In at the Ag position in tetragonal Ti₂Ag in I4/mmm (1 in 9) was studied in GGA-PBEsol, where its ΔE_sub equals -0.26 eV. the L10 FePt(101) surface in P4/mmm (13.1 Å film) was studied in GGA-PBE, where its total magnetic moment per atom equals 1.67 μB/atom. the L12-ordered CoPd₃(111) surface (6.7 Å film) was studied in AM05, where its vacuum work function equals 4.96 eV. Ga substituting for Au in AgAu2 in Immm (25% Ga) was studied in PW91, where its density of states N(E) averaged over approximately E_F ± 0.4 eV equals 0.287 states/eV per atom. Within MACE-MPA-0 (machine-learned potential), orthorhombic Pt₂Pd₃ in Immm is found to have a lowest zone-center optical phonon frequency (negative if imaginary) of 64.28 1/cm. Within GGA-PBEsol, cubic Cs₂BrCl in Fm3̄m is found to have a direction-averaged optical dielectric constant of 3.082, an orientationally averaged refractive index in the long-wavelength limit of 1.755 and an optical anisotropy Δn (n_e − n_o) of 0.000. monoclinic Sn₂Ge₄Te₃Se₃ in Cm was studied in GGA-PBEsol, where its ΔE_mix vs. Cm SnGe₂Te₃ and Cm SnGe₂Se₃ equals 11.28 meV/atom. Within AM05, a neutral vacant Hf site in monoclinic HfO₂ (24-atom cell, Hf-rich) (remark: doubtful: it includes the strain energy of another functional's geometry) is found to have a defect formation enthalpy ΔH_f of 16.64 eV. The (11-20) surface of Ga4AlSb5 in R3m (4.3 Å film) was studied in GGA-PBEsol, where its average nearest-neighbor distance equals 2.608 angstrom, its slab thickness between the outermost nuclei equals 2.800 angstrom and its shortest nearest-neighbor distance equals 2.602 angstrom. Within GGA-PBEsol, a neutral N interstitial in Pt4GeSi3 in Pmc21 (32-atom cell) is found to have a largest displacement of a host atom of 0.652 angstrom. Within LAK, a sheet of WSeS (remark: doubtful) is found to have an electron affinity χ of 3.44 eV. cubic BeCo in Pm3̄m was studied in GGA-PBEsol, where its density of states N(E) averaged over approximately E_F ± 0.4 eV equals 0.882 states/eV per atom, its spin polarisation in the vicinity of the Fermi level equals -41.79 %, its maximum site-projected spin moment equals 0.406 μ_B, its direction-averaged Drude plasma frequency equals 7.179 eV and its direction-averaged resistivity scaling figure of merit (ρ_0λ) equals 4.731 10⁻¹⁶ Ω m². Within vdW-DF, Ti2Pt2GeSi in P-4m2 is found to have a calculated widest band gap in the vicinity of the Fermi level of 0.891 eV and a calculated ε(lowest unoccupied) − ε(highest occupied) of 0.891 eV. An atomically thin sheet of Janus PtSSe in P3m1 (5 layers) was studied in LDA (remark: doubtful), where its vacuum work function equals 5.83 eV. Sn substituting for In in Sc3InN4 in I4/mmm (1 in 4) was studied in GGA-PBE, where its unit-cell edge length a equals 4.564 angstrom, its cell length c equals 9.152 angstrom, its average distance from the impurity site to the 6 nearest atoms equals 2.269 angstrom and its atomic volume change ΔΩ/Ω_0 equals -0.159 %. Within PBE+D3(BJ), monoclinic In₃Ga₅Se₈ in Cm is found to have a harmonic average of the effective mass of holes over crystal directions of 0.167 m₀. cubic VFeCoSi in F4̄3m was studied in GGA-PBE, where its density of states N(E) averaged over approximately E_F ± 0.4 eV equals 0.635 states/eV per atom, its spin polarisation in the vicinity of the Fermi level equals 68.01 % and its maximum site-projected spin moment equals 1.064 μ_B. Within GGA-PBE, the w-BN(101̄0) surface in P6₃mc (6.6 Å film) is found to have an E_vac − E_VBM of 5.67 eV. trigonal CuFeOSe in P3m1 was studied in r²SCAN (remark: not the ground state), where its total magnetic moment per atom equals 1.11 μB/atom. orthorhombic Ta₃W₅ in Pmmm was studied in optB88-vdW, where its density of states N(E) averaged over approximately E_F ± 0.4 eV equals 0.564 states/eV per atom. the L11 PtPd(112̄0) surface (5.5 Å film) was studied in GGA-PBEsol, where its vacuum work function equals 5.32 eV. As measured, K (Im-3m) has a volume of 75.62 Å³/atom (diffraction). K in Im-3m was studied in LDA, where its atomic volume equals 58.6 Å³ per atom. Within PET-OMat-S+D3(BJ) (machine-learned potential), SnPtS2Se2 in C2/m is found to have an atomic volume of 22.3 Å³ per atom. A neutral Se-on-S antisite in Pb2SSe in R-3m (28-atom cell, from the pure elements) was studied in LDA (remark: doubtful: it includes the strain energy of another functional's geometry), where its defect formation enthalpy ΔH_f equals 0.20 eV. An atomically thin sheet of 2H-NbSe₂ (3 layers) was studied in r²SCAN+D3(BJ), where its cleavage energy equals 0.48 J/m2. The (010) surface of PtNiGe2 in Pmc21 (18.2 Å film) was studied in GGA-PBE, where its average nearest-neighbor distance equals 2.423 angstrom, its slab thickness between the outermost nuclei equals 16.75 angstrom and its shortest nearest-neighbor distance equals 2.392 angstrom. Within GGA-PBEsol, a neutral Al vacancy (site 2 of 2) in AlGaN2 in P3m1 (32-atom cell, from the pure elements) is found to have a defect formation enthalpy ΔH_f of 9.36 eV. Ni at the Mn position (site 1 of 2) in monoclinic SrMn₂O₄ in C2/c (1 in 8) was studied in r²SCAN, where its net magnetic moment of the simulation cell (spin only) equals 3 μ_B and its maximum site-projected spin moment equals 3.135 μ_B. Within GGA-PBEsol, P at the Si position (site 3 of 4) in rhombohedral SnSi₄C₅ in R3m (1 in 16) is found to have a unit-cell edge length a of 3.169 angstrom, a cell length c of 39.04 angstrom, an average distance from the impurity site to the 4 nearest atoms of 1.848 angstrom and an atomic volume change ΔΩ/Ω_0 of -0.637 %. Within GGA-PBEsol, monoclinic Ge₂BiSbTeSe₄ in Cm is found to have an atomic volume of 27.0 Å³ per atom. monoclinic Mo₄Se₅S₃ in Cm was studied in HSE06@PBE, where its calculated widest band gap in the vicinity of the Fermi level equals 1.358 eV and its calculated ε(lowest unoccupied) − ε(highest occupied) equals 1.358 eV. Within LAK, an atomically thin sheet of BiScSTe₂ (remark: doubtful) is found to have an electron affinity χ of 4.88 eV.